[MACE-MPA-0+D3(BJ) (machine-learned potential)] Mg4Zn3O7 (Imm2): bulk modulus B = 170 GPa
[PBEsol] sperrylite (As₂Pt): bulk modulus B = 157 GPa; vs measured: bulk modulus = 224 GPa (cubic pyrite, powder, synchrotron X-ray diffraction in diamond anvil cell)
[r2SCAN] AlN₂Y (No. 123): bulk modulus B = 189 GPa
[PBEsol] InGaAlN3 (P3m1): bulk modulus B = 169 GPa
[r2SCAN] Ga3AsSb2 (Imm2): bulk modulus B = 59 GPa
[AM05] AuNi₃ (No. 221): bulk modulus B = 206 GPa
[MACE-MPA-0 (machine-learned potential)] CoMnNi₆ (No. 25): bulk modulus B = 186 GPa
[SevenNet-0 (machine-learned potential)] Cu3In2GaSe6 (P-4m2): bulk modulus B = 52 GPa
[PBEsol] Ga2Al3P4As (R3m): bulk modulus B = 83 GPa
[MACE-MPA-0+D3(BJ) (machine-learned potential)] CuO₃S (No. 11): bulk modulus B = 42 GPa
[MACE-MPA-0 (machine-learned potential)] Cd2In3ScO8 (R-3m): bulk modulus B = 128 GPa
[PET-MAD-S 1.6 (machine-learned potential)] NaLi2F3 (P2/m): bulk modulus B = 63 GPa
[PBE] B1 CNb: bulk modulus B = 302 GPa; vs measured: bulk modulus = 300 GPa (ultrasonic)
[MACE-MPA-0+D3(BJ) (machine-learned potential)] HfZr3O8 (Pm): bulk modulus B = 162 GPa
[PET-MAD-S 1.6 (machine-learned potential)] Nb3WO8 (P2/m): bulk modulus B = 234 GPa
[PET-OMAD-S (machine-learned potential)] As₆Ga₅In (No. 156): bulk modulus B = 61 GPa
[MACE-MPA-0+D3(BJ) (machine-learned potential)] InAlO3 (R-3c): bulk modulus B = 189 GPa
[MACE-MPA-0 (machine-learned potential)] KMo₂S₆ (No. 227): bulk modulus B = 27 GPa
[PET-OMAD-S (machine-learned potential)] Sn3N4 (P31c): bulk modulus B = 127 GPa; vs measured: Sn3N4 (γ, spinel, Fd-3m): bulk modulus = 149 GPa (equation of state)
[PBEsol] Cd₂Ga₃InO₈ (No. 166): bulk modulus B = 160 GPa
[PBE] Ag₂Cl (No. 164): bulk modulus B = 53 GPa
[SevenNet-l3i5 (machine-learned potential)] Hg₂MgS₂Se (No. 156): bulk modulus B = 46 GPa
[PET-OMAD-S (machine-learned potential)] MoS₉W₂ (No. 65): bulk modulus B = 74 GPa
[r2SCAN+D3(BJ)] rock-salt SSr (No. 225): bulk modulus B = 54 GPa; vs measured: bulk modulus = 58 GPa
[r2SCAN] ε-H₂Ti (No. 139): bulk modulus B = 150 GPa; vs measured: bulk modulus = 142 GPa (powder, synchrotron X-ray diffraction to 90 GPa)
[PET-OMat-S (machine-learned potential)] Cr₂N₅Nb₃ (No. 187): bulk modulus B = 262 GPa
[revTPSS] cubic SrTiO3 (Pm-3m): bulk modulus B = 179 GPa; vs measured: bulk modulus = 177 GPa (cubic perovskite, resonant ultrasound spectroscopy)
[MACE-MPA-0 (machine-learned potential)] Co₇Fe (No. 25): bulk modulus B = 179 GPa
[r2SCAN+rVV10] AsTi (No. 225): bulk modulus B = 128 GPa
[MACE-MPA-0 (machine-learned potential)] MnTe₂Zn (No. 12): bulk modulus B = 50 GPa
[MACE-MPA-0 (machine-learned potential)] PbSi5C6 (P3m1): bulk modulus B = 205 GPa
[MACE-MPA-0 (machine-learned potential)] N₃Ta₂V (No. 174): bulk modulus B = 243 GPa